BiCu2I5 (space group I4/m) / HSE06 / calculated energy gap 0.78 eV
Na2ZrS3 (space group C2/m) / r2SCAN / calculated energy gap 1.75 eV
LiNdO2 (space group P4/mmm) / HSE06 (remark: 4f levels left out) / calculated energy gap 2.01 eV
RbCuF4 (space group P42/m) / PBE0 / calculated energy gap 5.22 eV
FeAl3Si2 (space group I-42m) / r2SCAN / calculated energy gap 0.18 eV
Sc2Zr2As3S (space group P4/mmm) / r2SCAN / calculated energy gap 0.00 eV
Rb2TlInH4 (space group Amm2) / r2SCAN / calculated energy gap 0.73 eV
AlHTe (space group R-3) / HSE06 / calculated energy gap 4.12 eV
orthorhombic perovskite CaTiO3 / r2SCAN+U / calculated energy gap 3.00 eV [measured: band gap = 3.4 eV (ceramic, approximate)]
Li2B2S5 (space group Cmcm) / PBE / calculated energy gap 2.36 eV
CsAsSO6 (space group Cmcm) / HSE06 / calculated energy gap 5.05 eV
Cs2Zn3TeS3 (space group Cc) / r2SCAN+rVV10 / calculated energy gap 3.10 eV
Ba2BiTaO6 (space group R-3) / HSEsol / calculated energy gap 3.47 eV [measured: Ba2BiTaO6 (R-3): band gap = 3.2 eV (film, 40 nm, optical absorption)]
Ti(HF2)F2 (space group C2/m) / HSE06 / calculated energy gap 2.05 eV
BaAgGe (space group R32) / r2SCAN / calculated energy gap 0.00 eV
Ti7Rh9 (space group Pm-3m) / PBE / calculated energy gap 0.00 eV
CsSn2I5 (space group Cmmm) / r2SCAN+rVV10 / calculated energy gap 0.85 eV
LiSr4Al3N6 (space group Im-3m) / HSE06 / calculated energy gap 0.88 eV
CoMnF4 (space group P2) / r2SCAN+U / calculated energy gap 3.24 eV
CsPaS3 (space group Pnma) / HSE06 / calculated energy gap 2.76 eV
Ca4VO5 (space group R-3m) / r2SCAN / calculated energy gap 1.30 eV
SmAu4In2 (space group I4/mmm) / r2SCAN (remark: 4f levels left out) / calculated energy gap 0.00 eV
K2ZnO2 (space group Ibam) / HSE06 / calculated energy gap 3.72 eV
Te2SO7 (space group Pmn21) / DD-r2SCANH with spin-orbit coupling / calculated energy gap 5.93 eV